Computed values

vdW-DF3-opt2 gives Co2NiGa3 (P4/mmm) an electronic density of states near the Fermi level (within about 0.4 eV) of 0.531 states/eV per atom.

HSE gives WO₂ (Fm3̄m) an electronic density of states near the Fermi level (within about 0.4 eV) of 1.112 states/eV per atom.

r2SCAN+rVV10 gives Ni₄Ag (C2/m) an electronic density of states near the Fermi level (within about 0.4 eV) of 1.074 states/eV per atom, a spin polarisation near the Fermi level of -71.75 % and a largest local magnetic moment (spin contribution) of 0.824 Bohr magnetons.

HSE predicts that Ta₃Mo₃Pt₂ (R32) has an electronic density of states near the Fermi level (within about 0.4 eV) of 0.754 states/eV per atom and a largest normal-mode wavenumber at the simulation cell's Brillouin-zone center of 261.6 cm^-1.

rev-vdW-DF2 gives PtMn (P4/mmm) (remark: doubtful: the run may have ended in a false, metastable or unconverged electronic or spin state) an electronic density of states near the Fermi level (within about 0.4 eV) of 0.569 states/eV per atom and a largest local magnetic moment (spin contribution) of 3.601 Bohr magnetons. As measured, it has an ordered moment of 4.3 μB (powder, for Mn, 295 K, neutron diffraction).

r²SCAN gives ZrTi2Nb6 (Fmmm) an electronic density of states near the Fermi level (within about 0.4 eV) of 1.465 states/eV per atom, a largest normal-mode wavenumber at the simulation cell's Brillouin-zone center of 189.2 cm^-1 and a TiNb₂–ZrNb₂ mixing energy (I4/mmm endmembers as reference) of 14.38 meV atom⁻¹.

r²SCAN predicts that TiTa₄Mo (P1̄) has an electronic density of states near the Fermi level (within about 0.4 eV) of 1.185 states/eV per atom.

GGA-PBEsol predicts that MnFeCoNi (I4̄m2) (remark: doubtful) has an electronic density of states near the Fermi level (within about 0.4 eV) of 1.216 states/eV per atom, a spin polarisation near the Fermi level of -38.98 %, a largest normal-mode wavenumber at the simulation cell's Brillouin-zone center of 282.3 cm^-1, a largest local magnetic moment (spin contribution) of 2.293 Bohr magnetons and a Mn₂CoNi–Fe₂CoNi mixing energy (I4̄m2 endmembers as reference) of 7.341 meV atom⁻¹.